Computed values

We ran DFT-r2SCAN on AlP [P42/mnm, No. 136] ((100) biaxial strain, ε∥ = +3%, ε⊥ = 0) and found that its lowest optical phonon at the zone centre (negative if imaginary) is 68.73 cm⁻¹, its mean electronic relative permittivity is 7.186 and its long-wavelength refractive index (mean over directions) is 2.681. Measurements on unstrained AlP (F-43m) find an electronic permittivity of 7.54 and a refractive index of 3.03 (near band-gap wavelength).
When ordered In0.25Al0.5Ga0.25As0.5Sb0.5 [Pm, No. 6] (-0.75% equibiaxial strain in (010)) is calculated with PET-OMAD-S (machine-learned potential), the lowest optical phonon at the zone centre (negative if imaginary) is 36.15 cm⁻¹.
We ran r2SCAN+rVV10 on PbMn2I6 [C2/m, No. 12] and found that its lowest optical phonon at the zone centre (negative if imaginary) is 26.41 cm⁻¹.
When CsBi2F7 [Cmmm] is calculated with DFT-HSE06, the lowest optical phonon at the zone centre (negative if imaginary) is -68.43 cm⁻¹.
When ordered Sn0.5Ge0.5Se2 [C2, No. 5] (-1% [100] uniaxial strain) is calculated with PET-OMat-S (machine-learned potential), the lowest optical phonon at the zone centre (negative if imaginary) is 41.89 cm⁻¹.
When Ba2Ga2O5 [Imma, No. 74] is calculated with DFT-r2SCAN, the lowest optical phonon at the zone centre (negative if imaginary) is -194.6 cm⁻¹.
When rhombohedral BN (+2% [11-20] uniaxial strain) is calculated with rev-vdW-DF2, the lowest optical phonon at the zone centre (negative if imaginary) is 743.7 cm⁻¹, the mean lattice thermal conductivity at 300 K is 330.8 W/(m K), the lattice thermal conductivity across the c axis at 300 K is 491.4 W/(m K) and the mean lattice thermal conductivity at 300 K with a single isotope of each element is 384.0 W/(m K). In the lab, unstrained BN (P63/mmc) shows a thermal conductivity of 420 W/(m K) (in the basal plane, 295 K, time-domain thermoreflectance). In the lab, unstrained BN (zinc blende, F-43m) shows a thermal conductivity of 7.4 W/(cm K) (300 K, highest experimentally achieved).
When AgGa3As2Se2 [P-4m2, No. 115] (-1.2% equibiaxial strain in (110)) is calculated with DFT-PBEsol, the lowest optical phonon at the zone centre (negative if imaginary) is 30.61 cm⁻¹.